First-principles data

1. orthorhombic beryllium silicon nitride: DD-RSH-CAM calculated band gap by DD-RSH-CAM 7.49 eV
2. Lu2 O7 Zr2 (No. 12), gold interstitial (Au_i): the study of a defect (r2SCAN, against HSE06's band edges) defect's formation energy in mid-gap, under the growth that favours it 2.30 eV, interstitial's formation energy in mid-gap, from its element 2.30 eV
3. D022 TaPd3 (No. 139): DFT (LDA) magnetic moment 0.00 μB per atom
4. As3 Au1 Ge2 (No. 9): r2SCAN+rVV10 shear modulus 30 GPa, Young's modulus 79 GPa
5. Ba1 In2 P2 (No. 11): a learned potential, on slabs that it relaxed and DFT didn't mean surface energy of the equilibrium shape, from slabs that a learned potential relaxed and DFT didn't 0.60 J/m², share of the equilibrium shape on its main form of face, from slabs that a learned potential relaxed and DFT didn't 59 %, flatness of the equilibrium shape, from slabs that a learned potential relaxed and DFT didn't 1.05, elongation of the equilibrium shape, from slabs that a learned potential relaxed and DFT didn't 1.09, sphericity of the equilibrium shape, from slabs that a learned potential relaxed and DFT didn't 0.834
6. yttrium pentaborate (No. 14): DFT-r2SCAN magnetic moment 0.00 μB per atom
7. Ge1 Hf15 O56 Y16 (No. 166): DFT-r2SCAN magnetic moment 0.00 μB per atom
8. Ag7 Ba8 F8 Li1 Te8 (No. 119): r2SCAN+rVV10 magnetic moment 0.00 μB per atom
9. Sr5Au2O8 (I4/mmm): DFT-r2SCAN volume 15.0 Å³ per atom; vs measured: Sr5Au2O8 (F222): volume = 14.97 Å³/atom (diffraction)
10. Al4 Co5 Re1 (No. 123): DFT-r2SCAN formation energy -0.39 eV per atom
11. calcium nitride (No. 167), hydrogen interstitial (H_i): the study of a defect in DD-RSH-CAM (on r2SCAN+rVV10's structures) defect's acceptor level by DD-RSH-CAM, above the valence-band top 2.02 eV, defect's deepest level by DD-RSH-CAM, from the nearer band edge 0.03 eV, interstitial hydrogen's donor level below the conduction-band bottom, by DD-RSH-CAM 0.03 eV
12. In2 Sc3 Te6 (No. 12): DFT-r2SCAN formation energy -1.07 eV per atom
13. B1 Ni5 Si1(1 0 1) surface (No. 123): DFT-r2SCAN surface energy 2.46 J/m²
14. As1 Bi3 Se3 (No. 160), neutral selenium vacancy (VSe), Se-rich: DFT-r2SCAN formation energy 1.84 eV
15. O8 Sn1 Zr3(1 0 0) surface (No. 215): DFT-r2SCAN surface energy 1.56 J/m²
16. Na2PdS2 (Cmc21): optB86b-vdW magnetic moment 0.00 μB per atom
17. indium gallium zinc oxide (No. 63): DFT-r2SCAN density 6.25 g/cm³, energy above competing phases 62 meV/atom, cohesive energy 4.42 eV/atom; vs measured: ZnInGaO4 (amorphous): density = 5.9 g/cm³ (film, X-ray reflectivity)
18. Ga1 S5 Y6 (No. 12): r2SCAN+rVV10 volume 21.8 Å³ per atom
19. Y3SbTe2 (C2/m): r2SCAN+rVV10 density 6.10 g/cm³, energy above competing phases 5 meV/atom, cohesive energy 5.01 eV/atom, states at Fermi level 0.45 per eV per atom
20. Ca2Hg (Pnma): r2SCAN+rVV10 density 5.07 g/cm³, energy above competing phases -12 meV/atom, cohesive energy 2.17 eV/atom, states at Fermi level 0.80 per eV per atom
21. Ba1 Be2 N2 (No. 140): DFT-HSE06 calculated least direct gap 2.38 eV, calculated band gap with spin-orbit coupling 2.32 eV
22. Ge3Te2Se (P-3m1): derived from HSE06, and from the study of doping limits (r2SCAN+rVV10, against HSE06's band edges) span between the two doping limits 0.72 eV
23. LaZn2PN4 (I-42m): DFT-r2SCAN formation energy -0.87 eV per atom
24. magnesium heptaboride (No. 74), magnesium-site sodium (NaMg): the study of a defect (r2SCAN, along one configuration coordinate) defect's Huang-Rhys factor 7.8, room-temperature width of the acceptor's emission band 0.44 eV
25. Ge5 Te6 (No. 166): DFT-r2SCAN bulk modulus 32 GPa
26. CaAl2As2O7 (R32): G0W0 with spin-orbit coupling calculated band gap 7.02 eV
27. Ba2 O5 V2 (No. 123): DFT-r2SCAN density 6.04 g/cm³, energy above competing phases 90 meV/atom, cohesive energy 5.84 eV/atom, states at Fermi level 0.45 per eV per atom
28. germanium diarsenide (No. 55): vdW-DF-cx density 5.32 g/cm³, energy above competing phases -7 meV/atom
29. Cl4 Pd4 Te3(0 1 1) surface (No. 2): HSE06, as a correction to r2SCAN+rVV10 ionisation energy by HSE06 at the most stable face 6.50 eV, electron affinity by HSE06 5.15 eV
30. In1 Rh6 Ti5 (No. 10): r2SCAN+rVV10 volume 14.9 Å³ per atom
31. Ir3 Zn5 (No. 65): DFT-r2SCAN density 13.73 g/cm³, cohesive energy 3.82 eV/atom, states at Fermi level 0.35 per eV per atom
32. KNaMg3O4 (P-1): DFT-HSE06 calculated band gap 4.27 eV